First-principles data

Calculations on CSe2 (space group Cmce) (at 4 GPa) with HISS yield a calculated smallest direct gap of 2.127 eV.
With HSE06@PBE, we obtain for SnGeSe2 (space group Pm) (-0.75% uniaxial strain along [010]) a calculated smallest direct gap of 1.339 eV.
Calculations on MnZn3Pt12 (space group Im-3m) with optB88-vdW yield a density of states within about 0.4 eV of the Fermi level of 0.783 states/eV per atom, a spin polarisation near the Fermi level of 9.30 % and a largest spin moment on one atom of 3.602 μB.
Calculations on IrNi6Cu (space group P4/mmm) with PBEsol+DMFT yield a largest lasting moment of a d shell in the paramagnet of 0.312 μB, a largest instantaneous moment of a d shell of 1.054 μB and a mass enhancement of the quasiparticles of 1.732.
Calculations on MgLa3N (space group Pmmm) (-1% biaxial strain in the (010) plane) with PBEsol yield a volume of 26 Å³/atom.
With optB88-vdW, we obtain for BiSbSeTe2 (space group C2) a formation energy of -0.1 eV/atom.
Calculations on 2H-WTe2 (at 4 GPa) with HSE06 yield an onset of strong absorption (10 per μm) of 1.848 eV, a reflectance at 589 nm of 44.14 %, a refractive index at 589 nm of 4.681, an extinction coefficient at 589 nm of 1.117, a refractive index at 193 nm of 1.702 and an extinction coefficient at 193 nm of 2.724.
Calculations on Pb2Mo2NO5 (space group P4/mmm) with r2SCAN yield a density of 9.152 g/cm³, a mean distance to the nearest neighbour of 2.145 Å, a lattice constant a of 3.972 Å, a lattice constant c of 8.056 Å and a mean distance from the Pb site to its 12 nearest neighbours of 2.822 Å.
Calculations on Nb2V2Si3 (space group C2/m) with PBEsol yield a density of states within about 0.2 eV of the Fermi level of 0.648 states/eV per atom, a shear modulus (Hill average) of 79.39 GPa, a Young's modulus (Hill average) of 209.2 GPa, a Poisson's ratio (Hill average) of 0.317, a longitudinal speed of sound in a polycrystal of 6.931 km/s and a transverse speed of sound in a polycrystal of 3.585 km/s.
With HSE12, we obtain for InSnO3 (space group P-31m) an onset of strong absorption (10 per μm) of 3.958 eV, a reflectance at 589 nm of 10.75 %, a refractive index at 589 nm of 1.976, an extinction coefficient at 589 nm of 0.000, a refractive index at 193 nm of 1.907 and an extinction coefficient at 193 nm of 0.976.
Calculations on ZrRuCoIn (space group F-43m) with RPA@r2SCAN (remark: doubtful: it includes the strain energy of another functional's geometry) yield a formation energy of -0.4 eV/atom.
With MGGAC, we obtain for Mg5HgS4Se2 (space group P3m1) (-1.5% biaxial strain in the (11-20) plane) a hole mass (harmonic mean over directions) of 0.622 m_e and a median energy of the optical transitions of 7.662 eV.
Calculations on ilmenite-type MgGeO3 (space group R-3) (-1% uniaxial strain along [1-100]) with HSE06 yield a lattice constant a of 4.903 Å, a lattice constant c of 13.77 Å, a density of 5.004 g/cm³, a mean distance to the nearest neighbour of 1.886 Å, a shortest distance from O to its first shell of neighbours of 1.852 Å and a longest distance from O to its first shell of neighbours of 2.182 Å. Experimentally, unstrained MgGeO3 (R-3) has a = 4.937, c = 13.741 Å (298 K, X-ray powder diffraction). Experimentally, unstrained MgGeO3 (ilmenite, R-3) has a density of 4.97 g/cm³.
With r2SCAN, we obtain for LuCl3 (space group P63/m) (remark: doubtful: the cell is unstable against strain in DFT) a bulk modulus of 17 GPa.
Calculations on Cr4Al3 (space group I4/mmm) (+1.6% biaxial strain in the (001) plane) with PBEsol (remark: doubtful) yield a density of states within about 0.2 eV of the Fermi level of 0.450 states/eV per atom, a spin polarisation near the Fermi level of 14.97 %, a largest spin moment on one atom of 0.858 μB, an energy relative to the unstrained cell of 5.796 meV/atom and a mean in-plane stress, positive in tension of 4.674 GPa.
Calculations on Sc2S2Te (space group I4/mmm) with r2SCAN-L yield a calculated smallest direct gap of 0.877 eV.